DFT results

| compound | space group | system | theory | remark | result | experiment |
|---|---|---|---|---|---|---|
| Cu2InGaSe4 | Fmm2 | - | DFT (PBE) | - | volume 24.0 Å^3/atom | - |
| cubic Ru | Fm-3m | - | DFT (PBE) | - | ρ_calc 12.14 g cm⁻³; nearest-neighbor distance averaged over all atoms 2.694 Å; unit-cell parameter a 3.810 Å; average distance from the Ru site to its 12 nearest neighbors 2.694 Å | Ru (hexagonal, P63/mmc): density = 12.41 g/cm³ (293 K) |
| orthorhombic Ni2InAs | Pmn21 | - | MACE-MPA-0 (machine-learned potential) | - | lowest optical phonon frequency at Γ (imaginary shown as negative) 74.77 cm-1 | - |
| cristobalite-type BPO4 | I-4 | - | GLLB-SC | - | calculated energy gap 11.85 eV | - |
| rhombohedral LaAgSeTe | R3m | - | PBE+D3(BJ) | doubtful: the cell's symmetry or starting geometry may have kept it from a lower structure | calculated minimum direct band gap 1.638 eV | - |
| orthorhombic TaHf7Si8 | Pmmm | - | r2SCAN meta-GGA | - | ΔHf -0.41 eV per atom | - |
| CdSnCuO3 | P4mm | - | r2SCAN meta-GGA | doubtful: it includes the strain energy of another functional's geometry | ΔHf -1.00 eV per atom | - |
| L10 NiFe | P4/mmm | - | DFT (PBEsol) | - | volume 10.9 Å^3/atom | volume = 11.49 Å³/atom (diffraction) |
| orthorhombic Co2PtPd | Cmmm | ferromagnetically ordered | DFT (PBE) | - | unit-cell parameter a 5.365 Å; lattice parameter b 7.448 Å; lattice parameter c 2.680 Å; ρ_calc 13.01 g cm⁻³; nearest-neighbor distance averaged over all atoms 2.657 Å | - |
| trigonal ScGaAl2N4 | P3m1 | - | PET-MAD-S 1.6 (machine-learned potential) | - | stiffness matrix element C44 54.40 GPa; Voigt-Reuss-Hill Poisson ratio ν_VRH 0.310; longitudinal sound speed in the polycrystalline material 8.437 km/s; aggregate shear-wave velocity VS 4.427 km/s; Debye temperature from elastic constants 650.8 K | - |
| hexagonal CdZn2O3 | P63mc | - | DFT (PBEsol) | - | ρ_calc 6.159 g cm⁻³; nearest-neighbor distance averaged over all atoms 1.990 Å; unit-cell parameter a 3.315 Å; lattice parameter c 16.50 Å; average distance from the O site to its 4 nearest neighbors 2.046 Å | - |
| MoSSe | - | sheet | DFT (PBE) | doubtful | work function φ 5.03 eV | - |